Calculated properties

We ran r2SCAN with independent particles and G0W0's gap on Ca4HfTi3Si4O20 (P-1) (gap: G0W0, wavelength: 266, thickness: 500) and found that its polarization-dependent absorption edge shift is 0.10 eV, its absorption coefficient at 266 nm is 0.00 per μm, its maximum theoretical power conversion efficiency (PCE) of a solar absorber layer 500 nm thick is 0.0 %, its high-frequency dielectric constant ε_∞ in the independent-particle approximation is 3.41 and its Abbe number (ν_d) is 40.9.
When AlCr3RhO12 (R-3) is calculated with r2SCAN+U with independent particles and r2SCAN+U's gap, the polarization-dependent absorption edge shift is 0.05 eV, the high-frequency dielectric constant ε_∞ in the independent-particle approximation is 6.89, the absorption coefficient at 589 nm is 26.51 per μm and the maximum theoretical power conversion efficiency (PCE) of a solar absorber layer 30 nm thick is 14.4 %.
We ran r2SCAN with independent particles and HSE06's gap on Sr2ZrTi(BO3)4 (P-1) (gap: HSE06, wavelength: 589, thickness: 500) and found that its polarization-dependent absorption edge shift is 0.03 eV, its absorption coefficient at 589 nm is 0.00 per μm, its maximum theoretical power conversion efficiency (PCE) of a solar absorber layer 500 nm thick is 0.0 %, its high-frequency dielectric constant ε_∞ in the independent-particle approximation is 3.27 and its Abbe number (ν_d) is 36.9.
When NaB3Se5 (Pna21) (gap: HSE06, wavelength: 589, thickness: 500) is calculated with r2SCAN with independent particles and HSE06's gap, the polarization-dependent absorption edge shift is 0.07 eV, the absorption coefficient at 589 nm is 0.00 per μm, the maximum theoretical power conversion efficiency (PCE) of a solar absorber layer 500 nm thick is 2.2 %, the high-frequency dielectric constant ε_∞ in the independent-particle approximation is 5.15 and the Abbe number (ν_d) is 11.8.
When In5Ta5O4(CN2)F20 (P4/nmm) (gap: HSE06, wavelength: 589, thickness: 500) is calculated with r2SCAN with independent particles and HSE06's gap, the polarization-dependent absorption edge shift is 0.75 eV, the absorption coefficient at 589 nm is 0.00 per μm, the maximum theoretical power conversion efficiency (PCE) of a solar absorber layer 500 nm thick is 0.0 %, the high-frequency dielectric constant ε_∞ in the independent-particle approximation is 2.92 and the Abbe number (ν_d) is 16.7.
When cubic BSb is calculated with r2SCAN with independent particles and G0W0's gap, the polarization-dependent absorption edge shift is 0.00 eV, the high-frequency dielectric constant ε_∞ in the independent-particle approximation is 9.87, the maximum theoretical power conversion efficiency (PCE) of a solar absorber layer 500 nm thick is 0.4 % and the absorption coefficient at 589 nm is 0.00 per μm.
When RbKAuSb (Pmmn) is calculated with r2SCAN+rVV10 with independent particles and HSE06's gap, the polarization-dependent absorption edge shift is 0.59 eV, the high-frequency dielectric constant ε_∞ in the independent-particle approximation is 7.38, the maximum theoretical power conversion efficiency (PCE) of a solar absorber layer 30 nm thick is 9.8 % and the absorption coefficient at 589 nm is 1.43 per μm.
We ran r2SCAN+rVV10 with independent particles and HSE06's gap on Ga6Sn2GeSe9 (P31m) and found that its polarization-dependent absorption edge shift is 0.84 eV, its high-frequency dielectric constant ε_∞ in the independent-particle approximation is 7.70, its maximum theoretical power conversion efficiency (PCE) of a solar absorber layer 500 nm thick is 19.2 % and its absorption coefficient at 589 nm is 1.33 per μm.
We ran r2SCAN+U with independent particles and r2SCAN+U's gap on CuO (P6222) and found that its polarization-dependent absorption edge shift is 0.30 eV, its high-frequency dielectric constant ε_∞ in the independent-particle approximation is 7.70, its absorption coefficient at 589 nm is 13.91 per μm and its maximum theoretical power conversion efficiency (PCE) of a solar absorber layer 30 nm thick is 11.9 %. As measured, CuO (C2/c) has an electronic permittivity of 6.45 (polycrystal, ellipsometry).
When TaBO4 (I41/a) (gap: HSE06, wavelength: 400, thickness: 500) is calculated with r2SCAN with independent particles and HSE06's gap, the polarization-dependent absorption edge shift is 0.28 eV, the absorption coefficient at 400 nm is 0.00 per μm, the maximum theoretical power conversion efficiency (PCE) of a solar absorber layer 500 nm thick is 0.0 %, the high-frequency dielectric constant ε_∞ in the independent-particle approximation is 4.87 and the Abbe number (ν_d) is 35.6.
When MnFe2TiO6 (R3) is calculated with r2SCAN+U with independent particles and r2SCAN+U's gap, the polarization-dependent absorption edge shift is 0.00 eV, the high-frequency dielectric constant ε_∞ in the independent-particle approximation is 7.03, the absorption coefficient at 589 nm is 21.08 per μm and the maximum theoretical power conversion efficiency (PCE) of a solar absorber layer 30 nm thick is 17.4 %.
When Ti2PoO6 (Pbcn) (gap: own, wavelength: 589, thickness: 500) is calculated with r2SCAN with independent particles and r2SCANh's gap, the polarization-dependent absorption edge shift is 0.06 eV, the absorption coefficient at 589 nm is 0.00 per μm, the maximum theoretical power conversion efficiency (PCE) of a solar absorber layer 500 nm thick is 0.2 %, the high-frequency dielectric constant ε_∞ in the independent-particle approximation is 6.40 and the Abbe number (ν_d) is 15.0.